Calculated properties

tetragonal YTaAl (space group P4/nmm), Ta_Al^{0} defect, 24 atoms/cell
functional: r²SCAN
mean radial shift ⟨Δr⟩ of the defect's first neighbours (negative if inward): -0.012 Å
largest displacement magnitude among host-lattice atoms: 0.072 Å

trigonal Cd3Hg2ZnS6 (space group P3m1), V_Hg^{0} defect (site 2 of 2), supercell size: 48 atoms, reference: pure elements
functional: r²SCAN
remark: doubtful
E_form: 2.59 eV

Hf3ZrTi2N6 (space group P4/mmm), neutral Zr-on-Ti antisite, 48-atom cell, from the pure elements
functional: PET-OMat-S (machine-learned potential)
E_form: -0.10 eV

tetragonal LaMn2Al2C (space group P4/mmm), Al_Mn^{0} defect, supercell size: 24 atoms, reference: pure elements
functional: SCAN+rVV10
remark: doubtful: it includes the strain energy of another functional's geometry
E_form: 0.70 eV

FeAl5 (space group Pmma)
functional: HSE06
computed energy gap: 0.00 eV

wolframite-type indium niobate, Hg_In defect, 1 of 4 replaced
functional: HSE06
remark: doubtful: it includes the strain energy of another functional's geometry
energy of substitution: 5.66 eV

tetragonal ditungsten boride (W2B) (space group I4/mcm), As_W defect, 1 of 16 replaced
functional: r²SCAN
density of states within about 0.4 eV of the Fermi energy: 0.469 states/eV per atom

NbIr4Al5 (space group P4/mmm), (101) surface, 8.7 Å film
functional: rVV10
remark: doubtful: it includes the strain energy of another functional's geometry
surface energy γ: 2.58 J/m^2

KSmF4 (space group Pnma), (001) surface, 7.7 Å film
functional: HSE06
CBM depth below vacuum: 2.21 eV

rhombohedral CaRhSb2 (space group R3m), (11-20) slab, 8.5 Å thin film
functional: GGA-PBEsol
density of states within about 0.2 eV of the Fermi energy: 0.337 states/eV per atom

hexagonal Ca6Pd2Ge (space group P-62m)
functional: GGA-PBEsol
single-crystal elastic constant C33: 60.17 GPa
single-crystal elastic constant C44: 24.99 GPa
VRH Poisson's ratio: 0.327
vL (polycrystal): 4.122 km/s
isotropic aggregate VS: 2.092 km/s
ΘD (elastic): 233.6 K

pyrochlore lutetium pyrogermanate, Sb_Ge defect, 1 of 8 replaced
functional: BEEF-vdW
computed largest energy gap near the Fermi level: 2.715 eV
computed HOMO-LUMO gap: 0.000 eV

orthorhombic zinc diphosphide (ZnP2) (space group Pna2_1)
functional: GGA-PBEsol
mean atomic volume: 19.4 Å³/atom
experiment: ZnP2 (P43212): volume 19.82 Å³/atom (diffraction)

trigonal La9In3O2 (space group P-3m1), Sn_In defect (site 2 of 2), 1 of 6 replaced
functional: MS-PBEl
density of states within about 0.4 eV of the Fermi energy: 0.923 states/eV per atom

tetragonal SrCaMnO4 (space group I4mm)
functional: GGA-PBEsol
maximum spin magnetic moment on a single atom: 2.322 μB

orthorhombic TiSn2 (space group Fddd), (010) slab, 7.3 Å thin film
functional: GGA-PBEsol
density of states within about 0.2 eV of the Fermi energy: 0.766 states/eV per atom

rhombohedral HfZr2NbN4 (space group R-3m), (11-20) slab, 4.8 Å thin film
functional: r²SCAN
work function: 3.34 eV

HfFePtAl (space group F-43m), Ga substituting for Al, 1 in 8
functional: r²SCAN+rVV10
density of states within about 0.4 eV of the Fermi energy: 0.528 states/eV per atom
spin polarization near the Fermi level: 10.61 %
total magnetization of the cell: 8.133 μB
maximum spin magnetic moment on a single atom: 1.396 μB

tetragonal tantalum dioxide (TaO2) (space group I4_1/a), Nb_Ta defect, 1 of 8 replaced
functional: r²SCAN+rVV10
remark: doubtful: it includes the strain energy of another functional's geometry
energy of substitution: 0.06 eV

Ca2PdIn8 (space group P4/mmm), Ti substituting for Ca, 12.5% Ti
functional: GGA-PBEsol
lattice parameter a: 4.643 Å
cell parameter along the c axis: 11.92 Å
average bond length at the dopant site (13 nearest neighbors): 3.195 Å
ΔV_atom/V_atom: -1.727 %

rhombohedral In3Te4 (space group R-3m), Nb_In defect (site 1 of 2), 1 of 12 replaced
functional: r²SCAN+rVV10
lattice parameter a: 4.284 Å
cell parameter along the c axis: 40.90 Å
average bond length at the dopant site (6 nearest neighbors): 2.837 Å
ΔV_atom/V_atom: 0.126 %

Ti4NiAgAl6 (space group Imm2), neutral O interstitial, 24-atom cell
functional: HISS
density of states within about 0.4 eV of the Fermi energy: 0.370 states/eV per atom

monoclinic RuAsTe (space group P2_1/c), (001) slab, 8.8 Å thin film
functional: HSE06
computed energy gap: 0.00 eV

monoclinic Cd2Hg2Zn4Se5S3 (space group Pm)
functional: Stillinger-Weber (force field)
bulk modulus: 67 GPa

Cd5Zn2Se3Te4 (space group P1), neutral Zn-on-Te antisite (site 3 of 4), 28-atom cell
functional: GW (G0W0 from HSE06)
remark: doubtful
computed largest energy gap near the Fermi level: 1.113 eV
computed HOMO-LUMO gap: 1.113 eV

tetragonal Ca2Ni3AlSi4 (space group P-4m2), Sn_Al defect, 1 of 4 replaced
functional: HISS
density of states within about 0.4 eV of the Fermi energy: 0.285 states/eV per atom

triclinic niobium pentoxide (Nb2O5) (space group P-1)
functional: GGA-PBEsol
remark: doubtful: it relaxed to a cell whose proportions differ from the given one's by over 8%
mean atomic volume: 13.9 Å³/atom
experiment: Nb2O5 (C2/c): volume 11.91 Å³/atom (diffraction)

rutile WO2 (space group P42/mnm)
functional: r²SCAN
mean atomic volume: 11.1 Å³/atom
experiment: WO2 (P21/c): volume 11.09 Å³/atom (diffraction)

monoclinic MgHg3Zn2S6 (space group Cm), V_S^{0} defect (next to 3 Hg and 1 Mg), 36 atoms/cell
functional: HSE12
computed largest energy gap near the Fermi level: 2.744 eV
computed HOMO-LUMO gap: 2.744 eV

tetragonal Cs2CuBrCl6 (space group I4/mmm)
functional: LDA
CBM effective mass: 0.30 m₀

Mg2Cd2SeTe3 (space group Amm2)
functional: GGA-PBEsol
vL (polycrystal): 3.502 km/s
isotropic aggregate VS: 1.667 km/s
ΘD (elastic): 175.8 K

orthorhombic MgHg3SeTe3 (space group Pmm2)
functional: HSE06
remark: doubtful: it includes the strain energy of another functional's geometry
formation energy from the elements: -0.50 eV per atom